First-principles data

* rhombohedral Pb4MgSe5 (space group R-3m): HSE12 calculated smallest direct gap 1.011 eV
* tetragonal Rb2AuH5 (space group I4mm): MGGAC mean electron effective mass 0.94 electron masses
* tetragonal Ag2ZnSiO4 (space group I-42m): SevenNet-0 (machine-learned potential) volume 13.4 Å³ per atom [experiment: Ag2ZnSiO4 (Pc): volume 12.98 Å³/atom (diffraction)]
* tetragonal La2GaTe (space group P4/mmm): PET-OMat-S (machine-learned potential) volume 32.8 Å³ per atom
* monoclinic Zn3Ga3SbAs2S3 (space group Cm): r2SCAN density 4.803 g/cm³, mean distance to the nearest neighbour 2.392 Å, lattice constant a 6.906 Å, lattice constant b 11.97 Å, lattice constant c 6.863 Å, β of the conventional cell 109.5 °
* hcp Ru, uniaxial [1-100] strain of +2%, laterally clamped: HSE06 lowest optical phonon at the zone centre (negative if imaginary) 208.3 cm⁻¹
* rhombohedral GaBP2 (space group R3m): PET-MAD-S 1.6+D3(BJ) (machine-learned potential) elastic constant C44 75.78 GPa, Poisson's ratio (Hill average) 0.211, Vickers hardness (empirical estimate) 12.40 GPa, longitudinal speed of sound in a polycrystal 7.671 km/s, transverse speed of sound in a polycrystal 4.641 km/s, elastic Debye temperature 612.4 K
* monoclinic GaIn3As2PSb (space group Cm): PBEsol volume 27.5 Å³ per atom